formula	symmetry	case	method	remark	result	experimental value
Pb2ZrSnO6	R3m, #160	+1.6% biaxial strain parallel to (0001)	LDA	-	strain along the (0001) plane normal -1.353 %	-
ordered ZnS0.2Se0.6Te0.2	Imm2, #44	-	r2SCAN+rVV10	-	mean atomic volume 22.9 Å^3/atom	-
MoSi2-type Au2Al	I4/mmm	-	PBEsol	-	density of electronic states g(E) within roughly 0.2 eV on either side of the Fermi level 0.240 states/eV per atom; mean Fermi velocity ⟨vF⟩ 11.54 10⁵ m/s; direction-averaged ωp 7.443 eV; ħω_p,ab 7.909 eV; Drude plasma frequency for light polarized along c 6.410 eV; product of resistivity and electron mean free path, averaged over directions 10.93 10⁻¹⁶ Ω m²	-
PtHgIn	P3m1, #156	-3.6% biaxial strain parallel to (0001)	PBEsol	doubtful	strain energy Es 20.48 meV atom⁻¹	-
Al6N3P2As	P3m1, #156	-	PBEsol	-	enthalpy of formation -0.67 eV atom⁻¹	-
HfSnSe2Te2	-	two-dimensional (2D) nanosheet, uniaxial ΔL/L0 = +2% along the in-plane direction orthogonal to a shortest lattice vector	PBEsol	-	density of electronic states g(E) within roughly 0.2 eV on either side of the Fermi level 0.260 states/eV per atom; strain energy Es 3.018 meV atom⁻¹; uniaxial membrane stress (negative in compression) 0.962 N/m	-
ilmenite SnTiO3	-	-	PBEsol	-	enthalpy of formation -2.44 eV atom⁻¹	-
Pd2HgAg	C2/m, #12	-2% biaxial strain parallel to (010)	MACE-MPA-0 (machine-learned potential)	-	mean atomic volume 17.1 Å^3/atom	-
H2O	P42nm	+1.2% uniaxial strain along [001]	rev-vdW-DF2	-	orientationally averaged effective hole mass (harmonic average) 2.347 m0; strain energy Es 0.019 meV atom⁻¹; uniaxial tensile stress (negative in compression) 0.274 GPa	-
rubidium fluoride (RbF)	Pm-3m, #221	-	PBE	-	lattice constant a 3.454 Å; density 4.208 g/cm³; mean nearest-neighbour distance 2.992 Å; minimum pair distance r_min around Rb sites 2.992 Å	RbF (rock-salt, Fm-3m): density = 3.74 g/cm³
lithium ditungstate (Li2W2O7)	P-1, #2	-	r²SCAN	-	maximum first-shell bond length around oxygen 2.178 Å	-
ordered CuS0.5Se0.5	P-6m2, #187	at p = 3 GPa	WC	-	calculated bandgap 0.00 eV	-
PtAu	R-3m, #166	-	PBEsol	-	elastic-constant Debye temperature TD 216.8 K	-
HfSi2N4	R3m, #160	-	HSE06	-	calculated bandgap 3.51 eV	-
cassiterite (tin dioxide)	-	-	LDA	-	lowest zone-center optical phonon frequency (negative if imaginary) 57.96 1/cm	-
ordered ZnGa1.5Al0.5O4	R-3m, #166	+1.5% biaxial strain parallel to (0001), zero out-of-plane strain	GLLB-SC	-	calculated bandgap 4.85 eV	-
Ca3Pb	Pm-3m	-2% biaxial strain in the (110) plane	PBEsol	doubtful: the average over energy may be far from the value at the Fermi level itself, and can even change the other way	density of electronic states g(E) within roughly 0.2 eV on either side of the Fermi level 0.550 states/eV per atom; mean Fermi velocity ⟨vF⟩ 1.925 10⁵ m/s	-
Al2NP	P-4m2	on the lattice of Ga2NP	LDA	-	bulk elastic modulus 107 GPa	-
HfTa2Nb2N5	I4mm, #107	-	SevenNet-l3i5 (machine-learned potential)	-	enthalpy of formation -1.13 eV atom⁻¹	-
chalcopyrite zinc silicon phosphide	I-42d, #122	-	PBEsol	-	melting point 1347 K	melting point = 1640 K
ordered ZnS0.5Se0.5	P3m1, #156	-	PBEsol	-	total (electronic + ionic) dielectric constant 9.7	-
AlB2-type titanium diboride	P6/mmm, #191	-	PBE	-	density of electronic states g(E) within roughly 0.2 eV on either side of the Fermi level 0.131 states/eV per atom	-
RuRhAl2	Pm	-	PBEsol	-	mean atomic volume 13.1 Å^3/atom	-
Bi2TiFeO6	Amm2, #38	-4.5% biaxial strain parallel to (001)	PBE	-	largest single-site spin moment (m_max) 3.378 μ_B; strain energy Es 37.33 meV atom⁻¹; mean in-plane normal stress in the tension-positive convention -8.076 GPa	-
L10 manganese aluminum	-	-	r2SCAN+rVV10	-	elastic constant C12 17.74 GPa; elastic constant C13 88.09 GPa; elastic constant C33 124.6 GPa; elastic constant C44 130.3 GPa; largest single-site spin moment (m_max) 2.746 μ_B	MnAl (τ, P4/mmm): ordered moment = 1.94 μB (for Mn)
WMo2VS8	Pmm2, #25	-1.5% biaxial strain parallel to (100)	PBE+D3(BJ)	-	density of electronic states g(E) within roughly 0.4 eV on either side of the Fermi level 0.244 states/eV per atom; strain energy Es 4.184 meV atom⁻¹; mean in-plane normal stress in the tension-positive convention -2.469 GPa	-
LiIrSc2	Fm-3m, #225	-	PBEsol	-	enthalpy of formation -0.64 eV atom⁻¹	-
Mn3Sn	P63/mmc, #194	-0.8% biaxial strain parallel to (0001)	PBEsol	-	magnetization M 1.24 μB per atom	-
ordered LaRu3Si0.5Ge1.5	P-6m2, #187	-1.2% biaxial strain parallel to (0001)	PBEsol	-	lattice constant a 5.545 Å; unit cell dimension c 7.527 Å; density 9.364 g/cm³; mean nearest-neighbour distance 2.577 Å; shortest La–neighbor distance in the first coordination shell 3.201 Å; maximum first-shell bond length around lanthanum 3.764 Å	-
4H-silicon carbide	-	-	PBE	-	lattice constant a 3.093 Å; unit cell dimension c 10.13 Å; density 3.174 g/cm³; mean nearest-neighbour distance 1.894 Å	a = 3.081, c = 10.085 Å (4H), density = 3.21 g/cm³ (4H)
Ir5PdGe2Si	Amm2, #38	-	PBEsol	-	density of electronic states g(E) within roughly 0.2 eV on either side of the Fermi level 0.924 states/eV per atom	-
MgZnO2	R3m	-4.5% biaxial strain in the (0001) plane, other dimensions held	PBE	-	calculated minimum direct band gap 1.802 eV	MgZnO2 (alloy, P63mc): band gap = 4.5 eV (film)